{"compound": "GeSSe", "system": "2D sheet", "method": "optB88-vdW", "remark": "doubtful", "electron affinity (EA) [eV]": 4.2}
{"compound": "tetragonal Zr3Ir", "space_group": "I-42m, tetragonal", "method": "LDA", "density of states N(E) averaged over approximately EF ± 0.4 eV [states/eV per atom]": 1.170}
{"compound": "triclinic CuInTeS", "space_group": "P1, triclinic", "method": "vdW-DF2", "atomic volume [A^3/atom]": 29}
{"compound": "tetragonal VPd", "space_group": "P4/nmm, tetragonal", "system": "(100) surface plane, 9.2 Å slab", "method": "GGA-PBEsol", "surface energy γ [J/m²]": 2.3}
{"compound": "tetragonal ordered Cd0.5Hg0.5Te", "space_group": "I-42d, tetragonal", "system": "(110) surface plane, 9.2 Å slab", "method": "HSE", "calculated minimum vertical band gap [eV]": 1.663}
{"compound": "rhombohedral Co2AgCu", "space_group": "R-3m, rhombohedral", "method": "PBEsol+DMFT", "highest long-lived on-site d-electron moment in the paramagnetic (PM) phase [μ_B]": 1.304, "max. instantaneous d moment [μ_B]": 1.761, "ratio of the quasiparticle effective mass to the band mass": 4.194}
{"compound": "monoclinic SnInS2Br", "space_group": "P21/m, monoclinic", "system": "2D sheet, 1 ML", "method": "HSE", "VBM depth below vacuum [eV]": 6.7}
{"compound": "cubic NbRh3", "space_group": "Pm-3m, cubic", "system": "Nb-site Ca (Ca_Nb), doped with 25% calcium", "method": "r²SCAN", "unit cell dimension a [angstrom]": 3.896, "⟨dNN⟩ (dopant site, 12-fold coordination) [angstrom]": 2.824, "atomic volume change ΔΩ/Ω0 [%]": 2.341}
{"compound": "trigonal V3Mo2Cr4", "space_group": "P-3m1, trigonal", "system": "(10-10) surface plane, 10.8 Å slab", "method": "r²SCAN", "surface energy γ [J/m²]": 3.5}
{"compound": "MgNb2Ir3", "space_group": "P4/mmm", "method": "r2SCAN+SOC", "calculated band gap Eg [eV]": 0.0}
{"compound": "rhombohedral CsRb2Au3As2", "space_group": "R-3m, rhombohedral", "method": "GGA-PBEsol", "bulk modulus [GPa]": 23}
{"compound": "monoclinic BeCuGaSe3", "space_group": "Cm, monoclinic", "method": "GGA-PBEsol", "atomic volume [A^3/atom]": 20}
{"compound": "IrSn2", "space_group": "Fm-3m", "system": "Pt substituting for Ir, 1 in 8", "method": "optB86b-vdW", "density of states N(E) averaged over approximately EF ± 0.4 eV [states/eV per atom]": 0.426}
{"compound": "MnCu2Zn6", "space_group": "C2/m", "system": "(001) surface, 11.3 Å film", "method": "PBEsol+DMFT", "remark": "not the ground state", "calculated band gap Eg [eV]": 0.0}
{"compound": "Ti4GaC2S", "space_group": "P-6m2", "system": "neutral S-on-C antisite, 32-atom cell", "method": "MGGAC", "density of states N(E) averaged over approximately EF ± 0.4 eV [states/eV per atom]": 0.342}
{"compound": "monoclinic Pt3TiTeSe7", "space_group": "Cm, monoclinic", "method": "r2SCAN+D3(BJ)", "mean interlayer d-spacing [angstrom]": 5.823}
{"compound": "ordered Hf0.5Zr0.5SSe", "system": "2D sheet", "method": "r²SCAN", "unit cell dimension a [angstrom]": 3.735, "unit-cell parameter b [angstrom]": 12.91, "geometric thickness (center to center of the outermost atoms) [angstrom]": 3.258}
{"compound": "orthorhombic Fr2CdSe2", "space_group": "Ibam, orthorhombic", "method": "GGA-PBEsol", "calculated widest gap in the density of states around EF [eV]": 1.552, "calculated ε(lowest unoccupied) − ε(highest occupied) [eV]": 1.552}
{"compound": "Ti6Ga2P", "space_group": "P-62m", "method": "vdW-DF3-opt2", "density of states N(E) averaged over approximately EF ± 0.4 eV [states/eV per atom]": 0.976}
{"compound": "rhombohedral nickel oxide", "space_group": "R-3m, rhombohedral", "system": "Ni-site Rh (Rh_Ni), site fraction 1/14", "method": "HSE", "calculated widest gap in the density of states around EF [eV]": 2.199, "calculated ε(lowest unoccupied) − ε(highest occupied) [eV]": 0.000, "total spin magnetic moment of the cell [μ_B]": 1, "largest on-site spin moment [μ_B]": 1.651, "lab value": "undoped NiO (R-3m): band gap 4.0 eV (powder, O K-edge x-ray emission and absorption)"}
{"compound": "La6P5S", "space_group": "C2/m", "system": "neutral P vacancy (site 3 of 3), 36-atom cell, from the pure elements", "method": "PET-MAD-S 1.6 (machine-learned potential)", "formation enthalpy [eV]": 3.9}
{"compound": "tetragonal Cu3ZnSn2O6", "space_group": "P4mm, tetragonal", "method": "vdW-DF2", "calculated band gap Eg [eV]": 0.0}
{"compound": "cubic VSb3Rh12", "space_group": "Im-3m, cubic", "method": "GGA-PBEsol", "density of states N(E) averaged over approximately EF ± 0.4 eV [states/eV per atom]": 0.715, "formation energy referenced to the Pm-3m phases of VRh3 and SbRh3 [meV/atom]": 0.547}
{"compound": "tetragonal TiAg5", "space_group": "P4/mmm, tetragonal", "method": "r²SCAN", "C33 [GPa]": 132.8, "C44 [GPa]": 54.43, "polycrystalline Poisson's ratio ν (Hill average)": 0.374, "polycrystalline P-wave velocity [km s⁻¹]": 3.966, "speed of sound (shear waves, polycrystal) [km s⁻¹]": 1.782, "Debye temperature from elastic constants [K]": 232.0}
{"compound": "orthorhombic Co2GaSn3", "space_group": "Fmm2, orthorhombic", "method": "r²SCAN", "average distance from Ga to its 15 nearest neighbors [angstrom]": 3.078}
{"compound": "tetragonal Y4BiTe3", "space_group": "I4/mmm, tetragonal", "system": "(100) surface plane, 15.3 Å slab", "method": "HSE", "density of states N(E) averaged over approximately EF ± 0.2 eV [states/eV per atom]": 0.397}
{"compound": "orthorhombic Li2TlAsSe2S2", "space_group": "Fmm2, orthorhombic", "method": "SevenNet-0 (machine-learned potential)", "remark": "doubtful: it relaxed to a cell whose proportions differ from the given one's by over 8%", "speed of sound (shear waves, polycrystal) [km s⁻¹]": 1.211, "Debye temperature from elastic constants [K]": 139.8}
{"compound": "tetragonal La2CoPdC", "space_group": "P4/mmm, tetragonal", "system": "Pd-site Cd (Cd_Pd), site fraction 1/6", "method": "r2SCAN+rVV10", "substitution energy [eV]": 0.8}
{"compound": "tetragonal VPt8", "space_group": "I4/mmm, tetragonal", "system": "(110) surface plane, 11.7 Å slab", "method": "WC", "remark": "doubtful: it includes the strain energy of another functional's geometry", "surface energy γ [J/m²]": 2.2}
{"compound": "orthorhombic RbBeCl3", "space_group": "Cmc21, orthorhombic", "method": "PBEsol+D3(BJ)", "calculated widest gap in the density of states around EF [eV]": 5.152, "calculated ε(lowest unoccupied) − ε(highest occupied) [eV]": 5.152}
{"compound": "tetragonal Rb2PoCl6", "space_group": "I4/m, tetragonal", "system": "(101) surface plane, 6.0 Å slab", "method": "HSEsol", "calculated minimum vertical band gap [eV]": 4.614}
{"compound": "tetragonal RuAl2", "space_group": "I4/mmm, tetragonal", "system": "Ru-site Zr (Zr_Ru), site fraction 1/9", "method": "TPSS", "remark": "doubtful: it includes the strain energy of another functional's geometry", "substitution energy [eV]": 3.2}